formula & space group & functional & result & experiment \\
\hline
Cs$_{3}$SbF$_{6}$ & I4, no. 79 & r2SCAN+rVV10 & theoretical density 4.60 g/cc; formation energy with respect to competing phases 85 meV atom⁻¹; cohesion energy 3.85 eV atom⁻¹ & - \\
BaV$_{2}$F$_{6}$ & P6$_{3}$/mmc, no. 194 & r2SCAN+U & formation enthalpy -3.31 eV atom⁻¹ & - \\
Ba$_{2}$Sn & Fm$\bar{3}$m, no. 225 & r2SCAN+rVV10 & magnetic moment per atom 0.00 μB per atom & - \\
PbSnO3 & Pnma & HSE06 & theoretical E$_{g}$ (direct) 3.16 eV & PbSnO3 (Fd-3m): band gap 2.8 eV (powder, UV-vis diffuse reflectance) \\